Calculated properties

Ba4InO, (001) film, ≈9-Å-thick layer with the outermost Ba substituted by Ca, indices in the ordered crystal's lattice basis by hybrid DFT (HSE06) -> calculated band gap 0.00 eV
Ba2MgAs2 (Cmc2_1, orthorhombic), barium-site rubidium (Rb_Ba) (7-fold site), 1 out of 12 by hybrid DFT (HSE06) -> calculated gap between filled and empty levels 0.000 eV
Mg3MnN3 (Cmcm, orthorhombic), neutral manganese vacancy (V_Mn), 28-site supercell by DFT (r2SCAN) -> net spin moment of the cell 1 μB, largest spin moment on one atom 0.898 μB
In3Ga4AlSb8 (Pm, monoclinic) by r2SCAN+rVV10 -> calculated gap between filled and empty levels 0.097 eV
Ag3Al (R-3m, rhombohedral) by DFT (PBEsol) -> volume 16.4 Å³/atom
MgCd2HgTe4 (Amm2, orthorhombic), cadmium-site zinc (Zn_Cd), 1 out of 8 by DFT (r2SCAN) -> lattice constant a 4.611 Å, lattice constant b 9.194 Å, lattice constant c 13.02 Å, mean distance from the doped site to its 4 nearest neighbours 2.676 Å, change in volume per atom -1.288 %
NiCl2 (P6_3mc, hexagonal) by r2SCAN+rVV10 -> hole mass (harmonic mean over directions) 1.171 m_e, largest spin moment on one atom 1.594 μB; vs experiment: NiCl2 (R-3m): ordered moment 2.11 μB (for Ni)
Nb2AgAuIn2 (Amm2, orthorhombic) by DFT-LDA (remark: doubtful: it includes the strain energy of another functional's geometry) -> energy of mixing from NbAuIn and NbAgIn in the P63/mmc structure -0.113 meV/atom
MnFe2PdNi2, (110) film, ≈7-Å-thick layer, indices in the ordered crystal's lattice basis by DFT-LDA -> net moment 1.83 μB/atom
RbSnCl3 (010) (Amm2, orthorhombic), d_slab = 7.6 Å by HISS (remark: doubtful: the cells may differ in a second way, such as a distortion that only some of them made, so their differences needn't come from the stated change) -> ionization energy 6.40 eV
CsIO3 (Pmn2_1, orthorhombic), oxygen-site nitrogen (N_O) (5-fold site), 1 out of 18 by optB88-vdW -> net spin moment of the cell 1 μB, largest spin moment on one atom 0.859 μB
TiIrZnGa (F-43m, cubic) by WC -> calculated band gap 0.30 eV
La5Pd2Au (I4/mcm), neutral Pd vacancy, 32-atom cell by DFT (PBEsol) -> density of states within about 0.4 eV of the Fermi level 1.183 states/eV per atom
LiSr2SiO4F (P2_1/m, monoclinic), lithium-site sodium (Na_Li), 1 out of 4 by DFT (PBEsol) -> substitution energy 0.93 eV
Y6RuSb2 (10-10) (P-62m, hexagonal), d_slab = 7.0 Å by DFT (PBEsol) -> work function 3.08 eV
In2Al4P3As3 (P3m1, trigonal), indium-site gallium (Ga_In) (next to 3 As and 1 P), 1 out of 8 by DFT (r2SCAN) -> lattice constant a 4.019 Å, lattice constant c 19.87 Å, mean distance from the doped site to its 4 nearest neighbours 2.419 Å, change in volume per atom -0.961 %
CaAl2O4 (P21/m) by RS-DDH -> calculated widest gap near the Fermi level 8.094 eV, calculated gap between filled and empty levels 8.094 eV
SnGe2 (I4_1/amd, tetragonal) by mBEEF -> density of states within about 0.2 eV of the Fermi level 0.035 states/eV per atom
YRhSb (F-43m, cubic), yttrium-site lutetium (Lu_Y), 1 out of 8 by DFT (r2SCAN) -> substitution energy 0.09 eV
Ti4BiN2S (11-20) (P-6m2, hexagonal), d_slab = 6.4 Å by DFT (r2SCAN) -> surface energy 1.43 J/m2
Nb2Mo3 (R-3m), neutral B interstitial, 35-atom cell by DFT (r2SCAN) -> largest shift of a host atom 0.377 Å
Y3AsS2 (11-20) (P-3m1, trigonal), d_slab = 5.9 Å by DFT (r2SCAN) -> density of states within about 0.2 eV of the Fermi level 0.334 states/eV per atom
MgGaAlO4 (Cm, monoclinic) by DFT (r2SCAN) -> lattice constant a 10.03 Å, lattice constant b 5.802 Å, lattice constant c 5.802 Å
Hg8STe7 (Fmm2, orthorhombic), mercury-site vanadium (site 2 of 4), 1 out of 16 by hybrid DFT (HSE06) (remark: doubtful: the moment doesn't fit the electron count, so bands are partly filled on this k-mesh) -> net spin moment of the cell 2 μB, largest spin moment on one atom 2.226 μB